Computed values

Sr-åkermanite (strontium magnesium disilicate) by DFT-r2SCAN -> cell length a 8.013 Å, unit cell dimension c 5.163 Å [measured: a = 8.01, c = 5.164 Å (powder X-ray diffraction)]